Within LDA, Cr3Si [Fm-3m] (+1.6% uniaxial strain along [001]) is found to have a total magnetic moment per atom of 0.00 Bohr magnetons per atom.

Within r²SCAN+SOC, monoclinic ZrMoSe$_{4}$ [#12] is found to have a total magnetic moment per atom of 0.34 Bohr magnetons per atom.

Within optB88-vdW, D022 VPt$_{3}$ (uniaxial strain ∥ [110]: -0.75%) is found to have a total magnetic moment per atom of 0.16 Bohr magnetons per atom. As measured, unstrained VPt3 (I4/mmm) has a saturation moment per atom of 0.025 μB (4.2 K, high-field magnetization to 150 kOe).

Fe5Al4Si [P4/mmm] (-3% biaxial strain in the (110) plane) was studied in optB86b-vdW, where its total magnetic moment per atom equals 0.21 Bohr magnetons per atom.

hexagonal MoCo$_{5}$ [#189] was studied in PBEsol, where its total magnetic moment per atom equals 0.63 Bohr magnetons per atom.

tetragonal Ba$_{2}$CrO$_{4}$ [#139] was studied in PBEsol, where its total magnetic moment per atom equals 0.29 Bohr magnetons per atom.

Within LDA, orthorhombic Co$_{4}$CuAgAl$_{2}$ [#65] is found to have a total magnetic moment per atom of 0.50 Bohr magnetons per atom.

Within HSEsol, TmBi2O4I [P4/mmm] is found to have a total magnetic moment per atom of 0.25 Bohr magnetons per atom.

Within r²SCAN, orthorhombic CoNi$_{5}$ [#65] is found to have a total magnetic moment per atom of 0.93 Bohr magnetons per atom.

rhombohedral NiCd$_{2}$Zn$_{3}$O$_{6}$ [#146] was studied in LDA, where its total magnetic moment per atom equals 0.17 Bohr magnetons per atom.

trigonal LiRuF$_{6}$ [#149] (under biaxial strain of +3% in the (11$\bar{2}$0) plane) was studied in PBEsol+SOC, where its total magnetic moment per atom equals 0.37 Bohr magnetons per atom.

Mn$_{2}$AlB$_{2}$ MAB phase (under biaxial strain of +1% in the (001) plane) was studied in r²SCAN, where its total magnetic moment per atom equals 0.20 Bohr magnetons per atom.